{"formula": "Al3CuNiPdY3", "sg": "P-6", "xc": "PET-OMat-S (machine-learned potential)", "bulk modulus B [GPa]": 85}
{"formula": "ordered SnS0.2Se0.4Te0.4", "sg": "R3m", "xc": "PBEsol", "E_f [eV per atom]": -0.38}
{"formula": "Ag2La2O5", "sg": "C2/m", "case": "at 8 GPa", "xc": "r2SCAN", "distance from silver to the furthest atom in its first coordination sphere [angstrom]": 2.097, "volume change [%]": -7.044}
{"formula": "PdRu", "sg": "R-3m", "xc": "LDA", "cell volume per atom [A^3/atom]": 13.6}
{"formula": "In4Mo", "sg": "Im-3m", "xc": "HISS", "computed E_g [eV]": 0.00}
{"formula": "AlCoPtTi", "sg": "I-4m2", "xc": "r2SCAN", "minimum optical phonon frequency ω_min at the Γ point (imaginary modes negative) [cm-1]": 118.8}
{"formula": "GaLa2Pd", "sg": "Amm2", "xc": "PBEsol", "remark": "without LO-TO splitting", "highest-frequency Γ mode without LO–TO splitting [cm-1]": 164}
{"formula": "ordered BaZrAs0.5P0.5", "sg": "Imma", "xc": "HSE06", "computed E_g [eV]": 0.00}
{"formula": "Ga2TeS", "sg": "P63mc", "xc": "LDA", "hole conductivity effective mass (directional harmonic mean) [m_e]": 0.322, "G_VRH [GPa]": 18.73, "Hill-averaged Young's modulus [GPa]": 47.05, "C11 [GPa]": 91.91, "C12 [GPa]": 24.12}
{"formula": "InAlAsSb", "sg": "P2221", "xc": "rev-vdW-DF2", "E_f [eV per atom]": -0.19}
{"formula": "Nb2O8ScY", "sg": "I-4", "xc": "r2SCAN+D3(BJ)-ATM", "remark": "doubtful: it includes the strain energy of another functional's geometry", "mixing energy relative to YNbO4 and ScNbO4 in the I41/a structure [meV per atom]": 14.41}
{"formula": "Y2CuLiC", "sg": "P4/mmm", "xc": "BEEF-vdW", "computed E_g [eV]": 0.00}
{"formula": "PbS2Se3Sn4", "sg": "Imm2", "case": "at 1 GPa", "xc": "PBEsol", "minimum optical phonon frequency ω_min at the Γ point (imaginary modes negative) [cm-1]": -42.08}
{"formula": "ZnTiN2", "sg": "I-42d", "xc": "PBEsol", "remark": "without LO-TO splitting", "highest-frequency Γ mode without LO–TO splitting [cm-1]": 759}
{"formula": "Al2Te5", "sg": "I4/m", "xc": "r2SCAN", "density [g/cc]": 4.941, "mean nearest-neighbour distance [angstrom]": 2.705, "cell length a [angstrom]": 8.203, "unit cell dimension c [angstrom]": 6.912, "Te–neighbour distance averaged over the 3 closest atoms [angstrom]": 2.834}
{"formula": "beta-AlNi", "case": "+2.25% shear strain between [001] and [110]", "xc": "PBEsol", "density of states N(E) averaged over approximately E_F ± 0.2 eV [states/eV per atom]": 0.415, "mean Fermi speed [10⁵ m/s]": 6.984, "E_strain [meV per atom]": 2.521, "shear stress [GPa]": 3.034}
{"formula": "CaGeMg", "sg": "P63mc", "case": "on the lattice of CaMgSn", "xc": "PBEsol", "computed E_g [eV]": 0.00}
{"formula": "Li3SSe3Ta", "sg": "R3m", "xc": "PET-OMAD-S+D3(BJ) (machine-learned potential)", "remark": "doubtful: it relaxed to a cell whose proportions differ from the given one's by over 8%", "C44 [GPa]": 11.45, "ν_VRH": 0.325, "aggregate compressional wave velocity V_P [km/s]": 2.176, "isotropic aggregate V_S [km/s]": 1.108, "θ_D from the mean sound velocity [K]": 125.2}
{"formula": "FSSr", "sg": "C2/m", "xc": "LDA", "cell volume per atom [A^3/atom]": 18.2}
{"formula": "LiYTe2", "sg": "I41/amd", "xc": "LDA", "bulk modulus B [GPa]": 45}
{"formula": "Si", "sg": "Ia-3", "xc": "SG4", "remark": "doubtful: differences from other cells or methods may come from unequal k-meshes, smearings or other settings; without LO-TO splitting", "highest-frequency Γ mode without LO–TO splitting [cm-1]": 480, "experiment": "Si (Fd-3m): highest zone-centre phonon = 520 cm⁻¹ (Raman scattering)"}
{"formula": "orthorhombic CuO2Sr", "case": "-3% biaxial strain in the (010) plane", "xc": "PBEsol", "remark": "without LO-TO splitting", "highest-frequency Γ mode without LO–TO splitting [cm-1]": 643, "experiment": "unstrained CuO2Sr (Cmcm): highest zone-centre phonon = 580 cm⁻¹ (single crystal, polarized far-infrared reflectivity fit)"}
{"formula": "Br6CdGe2", "sg": "C2/m", "xc": "r2SCAN+rVV10+SOC", "hole conductivity effective mass (directional harmonic mean) [m_e]": 1.468}
{"formula": "ordered Sr1.5Ca1.5Ga2As4", "sg": "C2", "xc": "vdW-DF3-opt2", "hole conductivity effective mass (directional harmonic mean) [m_e]": 0.189}
{"formula": "Ag5Pt", "sg": "P-62m", "xc": "SCAN", "density of states N(E) averaged over approximately E_F ± 0.2 eV [states/eV per atom]": 0.295}
{"formula": "ordered AlTlS0.5Se1.5", "sg": "P3m1", "xc": "PET-OMAD-S (machine-learned potential)", "minimum optical phonon frequency ω_min at the Γ point (imaginary modes negative) [cm-1]": 31.41}
{"formula": "MgRhZr2", "sg": "P4mm", "case": "at 3 GPa", "xc": "HISS", "density of states N(E) averaged over approximately E_F ± 0.2 eV [states/eV per atom]": 0.368, "mean Fermi speed [10⁵ m/s]": 4.902}
{"formula": "ordered Mg0.5Zn0.5O", "sg": "P4/mmm", "case": "+0.5% uniaxial strain along [110]", "xc": "GW (G0W0 from r2SCAN)", "computed direct band gap [eV]": 5.011, "experiment": "Mg0.5Zn0.5O (alloy, P63mc): band gap = 4.5 eV (film)"}
{"formula": "AgPt2Ru", "sg": "P4/mmm", "xc": "PBEsol", "minimum optical phonon frequency ω_min at the Γ point (imaginary modes negative) [cm-1]": 87.33, "ρ_ab (phonon-limited, 300 K) [uOhm cm]": 11.68, "phonon-limited electrical resistivity ρ_c at room temperature [uOhm cm]": 17.01, "electron-phonon coupling strength λ": 0.415, "conduction-electron mean free path at room temperature [nm]": 6.485}
{"formula": "CGaOSc", "sg": "R-3m", "xc": "SevenNet-0 (machine-learned potential)", "G_VRH [GPa]": 75.47, "Hill-averaged Young's modulus [GPa]": 193.9, "C11 [GPa]": 295.2, "C12 [GPa]": 109.6, "C13 [GPa]": 88.95, "C33 [GPa]": 207.6}
{"formula": "CrNi8V", "sg": "P4/m", "case": "+2.4% biaxial strain in the (001) plane", "xc": "HSE06", "cell volume per atom [A^3/atom]": 10.7}
{"formula": "NbTaV", "sg": "Imma", "xc": "r2SCAN", "cell volume per atom [A^3/atom]": 17.0}